In2GaAl3N6 [P3m1], N-site C (site 4 of 6), 1/18 substitution by DFT (PBE) → substitution energy 4.2 eV
Hg4ZnSeTe4 [R3m], (11-20)-oriented surface, 6.7 Å thick film by DFT (PBEsol) → ionization potential 5.0 eV
Hf5Sb4 [P6_3/mcm], Hf-site W (14-fold site), 1/20 substitution by PET-OMAD-S (machine-learned potential) → substitution energy 2.4 eV
PdNiSi2 [Pmn21] by DFT (PBEsol) → density of electronic states g(E) within roughly 0.4 eV on either side of the Fermi level 0.284 states/eV per atom
HfZrTi2W8 [P3m1] by PET-MAD-S 1.6 (machine-learned potential) → G_Hill 93.57 GPa, polycrystalline Young's modulus (Hill) 242.0 GPa, single-crystal elastic constant C11 333.2 GPa, single-crystal elastic constant C12 123.0 GPa, single-crystal elastic constant C13 130.1 GPa, single-crystal elastic constant C33 320.6 GPa
SnSe2 [Fd-3m] by r2SCAN meta-GGA (remark: doubtful: it includes the strain energy of another functional's geometry) → formation energy per atom -0.4 eV atom⁻¹ [observed: SnSe2 (P-3m1): formation enthalpy = -124.7 kJ/mol (298 K)]
TiGeSi [C2/c], (010)-oriented surface, 4.2 Å thick film by DFT (PBE) → E_vac − EF 4.5 eV
CuO [P4_2/mmc], (101)-oriented surface, 7.6 Å thick film by DFT (PBE) (remark: doubtful: it includes the strain energy of another functional's geometry) → surface energy per unit area 0.6 J m-2
B20 NiSi [P213], Ir substituting for Ni, 1 in 16 by DFT (PBEsol) (remark: doubtful: the average over energy may be far from the value at the Fermi level itself, and can even change the other way) → density of electronic states g(E) within roughly 0.4 eV on either side of the Fermi level 0.354 states/eV per atom
Sc2CO [P-6m2], (11-20)-oriented surface, 5.7 Å thick film by MACE-MPA-0 (machine-learned potential) → surface energy per unit area 1.4 J m-2
C54 TiSi2 [Fddd], (110) surface, 8.2 Å film by DFT (PBEsol) → E_vac − EF 4.1 eV [observed: TiSi2 (Fddd): work function = 4.1 eV]
Co3ZnF8 [P2/m] by DFT (PBE) → a 4.742 Å, b-axis lattice constant 3.223 Å, lattice parameter c 9.482 Å, ρ 4.516 g cm⁻³, mean nearest-neighbour distance 2.036 Å, interaxial angle β in the conventional cell 90.06 deg
α-Ga4GeO8 [C2/m], Sn substituting for Ga (6-fold site), 1 in 8 by PET-OMAD-S (machine-learned potential) → substitution energy 1.8 eV
rhombohedral Bi2Se3, free-standing 2D crystal, 2-layer by rev-vdW-DF2 → calculated band gap Eg 0.5 eV [observed: Bi2Se3 (tetradymite-type, 6 quintuple layers, R-3m): optical gap = 0.5 eV (few layers, film, 6 layers, optical absorption)]
La2FeO2S2 [C2/m] by DFT (PBEsol) → a 11.04 Å, b-axis lattice constant 3.882 Å, lattice parameter c 6.778 Å, ρ 5.727 g cm⁻³, mean nearest-neighbour distance 2.251 Å, interaxial angle β in the conventional cell 120.9 deg
Mo2SSeTe2 [P3m1], In substituting for Mo (next to 3 S and 3 Te), 1 in 8 by rev-vdW-DF2 → calculated gap between the highest occupied and lowest unoccupied levels 0.000 eV